DFT results

r2SCAN predicts that NbV5 (C2/m) has a D(E) averaged from about 0.4 eV below to about 0.4 eV above EF of 1.521 states/eV per atom.

DD-PBE0 predicts that rhombohedral BaAl2B2O7 (R32) has a theoretical lowest direct bandgap of 6.040 eV. As measured, it has an optical gap of 6.19 eV.

r2SCAN predicts that HfRu2Sn (Fm-3m) (on the lattice of TiRu2Sn) has a D(E) averaged from about 0.2 eV below to about 0.2 eV above EF of 0.082 states/eV per atom.

LDA predicts that tetragonal Sn3CGe2 (I-4m2) (remark: without LO-TO splitting) has a highest-frequency Γ mode without LO–TO splitting of 463 1/cm.

LDA predicts that α-FeSi2 has a theoretical band gap of 0.00 eV. When FeSi2 (β, Cmce) is measured, the band gap is 0.83 eV (single crystal, indirect, p-type, extrapolated to 0 K, exciton binding energy of 12.6 meV assumed, optical absorption).

PBE0 predicts that orthorhombic Mg3HfZr2Ir3Al3 (Imm2) has a bulk modulus of 156 GPa.

PBEsol predicts that rhombohedral intermetallic LaNiZnAl (R3m) has a bulk modulus of 78 GPa.

SevenNet-0 (machine-learned potential) predicts that monoclinic ordered PdSi0.75Ge0.25 (Pm) (remark: doubtful: it relaxed to a cell whose proportions differ from the given one's by over 8%; without LO-TO splitting) has a highest-frequency Γ mode without LO–TO splitting of 324 1/cm.

GFN1-xTB (tight binding) predicts that trigonal titanium oxide Ti6O (P-31m) (+2% strain applied along the [11-20] axis) has a mean atomic volume of 15.9 Å³/atom. When unstrained Ti6O (P-31m) is measured, the volume is 15.43 Å³/atom (diffraction).

PBEsol predicts that tetragonal Y2SiMoO8 (I-4) (remark: doubtful: the cell is unstable against strain in DFT) has an elastic stiffness coefficient c11 of 239.8 GPa, an elastic stiffness coefficient c12 of 173.9 GPa, an elastic stiffness coefficient c13 of 99.24 GPa, an elastic stiffness coefficient c33 of 240.6 GPa and an elastic stiffness coefficient c44 of 14.88 GPa.

PBEsol gives monoclinic gallium tantalum oxide GaTaO4 (C2/m) a mean atomic volume of 12.5 Å³/atom.

PET-OMat-S+D3(BJ) (machine-learned potential) predicts that rhombohedral SrCaSeTe (R3m) has a heat of formation of -1.90 eV per atom.

HSE12 gives tetragonal intermetallic V8Au (I4/mmm) (under biaxial strain of -1% in the (001) plane) a D(E) averaged from about 0.2 eV below to about 0.2 eV above EF of 0.610 states/eV per atom, a ΔE vs. the undeformed cell of 2.655 meV/atom and an average in-plane stress (σxx + σyy)/2 (tensile > 0) of -3.076 GPa.

PBEsol gives rhombohedral LaAlCO (R-3m) a mean atomic volume of 15.1 Å³/atom.

r2SCAN gives orthorhombic lanthanum bismuth selenide La3Bi2Se (Immm) a crystallographic density Dx of 7.409 g/cm^3, a mean nearest-neighbour distance of 3.209 Å, a lattice constant a of 4.583 Å, a b-axis lattice constant of 6.508 Å, a cell length c of 13.73 Å and an average Se-site bond length (6 nearest neighbors) of 3.193 Å.

PET-OMat-S (machine-learned potential) predicts that Sn5Se4Te (Immm) (remark: without LO-TO splitting) has a highest-frequency Γ mode without LO–TO splitting of 141 1/cm.